Calculated properties

| compound | symmetry | functional | remark | formation energy [eV/atom] | experiment |
|---|---|---|---|---|---|
| MgCd2ZnTe4 | P-42m | r2SCAN | - | -0.68 | - |
| Ag5Cu2 | R-3m | AM05 | doubtful: it includes the strain energy of another functional's geometry | 0.09 | - |
| Mg3RhAl3Si2 | P-62m | r2SCAN | - | -0.36 | - |
| ordered In2Si0.5Ge0.5STe2 | Amm2 | TM | doubtful: it includes the strain energy of another functional's geometry | -0.19 | - |
| Mg3Ge2 | P43212 | TM | doubtful: it includes the strain energy of another functional's geometry | -0.16 | - |
| Pd3Au2SnAs2 | Cm | LDA | doubtful: it includes the strain energy of another functional's geometry | -0.21 | - |
| Al6P5As | C2 | PET-OMAD-S (machine-learned potential) | - | -0.54 | - |
| ordered Zr0.5Ti0.5Pd | P4/mmm | SevenNet-l3i5 (machine-learned potential) | - | -0.59 | - |
| CaBiSbO4 | C2/m | SevenNet-l3i5 (machine-learned potential) | - | -1.76 | - |
| ordered GaP0.2As0.6Sb0.2 | Cm | LDA | doubtful: it includes the strain energy of another functional's geometry | -0.29 | - |
| Zr2Ga | P63/mmc | LDA | doubtful: it includes the strain energy of another functional's geometry | -0.49 | Zr2Ga (I4/mcm): formation enthalpy -160 kJ/mol, or -0.553 eV per atom (give or take 0.022, by direct synthesis calorimetry) |
| SrZn3 | Pmmn | PET-OMAD-S (machine-learned potential) | - | -0.19 | - |
| ordered Sr2Mo0.5W0.5O4 | Cmmm | AM05 | doubtful | -2.63 | - |
| PbGaF5 | C2/c | AM05 | doubtful: it includes the strain energy of another functional's geometry | -2.63 | - |
| ScTiGe4 | Amm2 | r2SCAN | - | -0.50 | - |
| Sc2Fe3RuC2P2 | Cm | r2SCAN | - | -0.62 | - |
| GeSiS3 | P21/c | rVV10 | - | -0.62 | - |
| monoclinic WO3 | P21/c | MS1 | doubtful: it includes the strain energy of another functional's geometry | -2.11 | formation enthalpy -842.9 kJ/mol |
| Nb4Pd9Pt3 | Cm | PBEsol | - | -0.55 | - |
| NbV3B4 | Cm | PBEsol | - | -0.83 | - |
| SnC7 | P-43m | PBEsol | - | 1.31 | - |
| SrRhO6At | P312 | r2SCAN | - | -1.33 | - |
| MgCuInTe3 | Cm | r2SCAN | - | -0.58 | - |
| Cs2KMoBr3Cl3 | Fmm2 | PBEsol | - | -1.53 | - |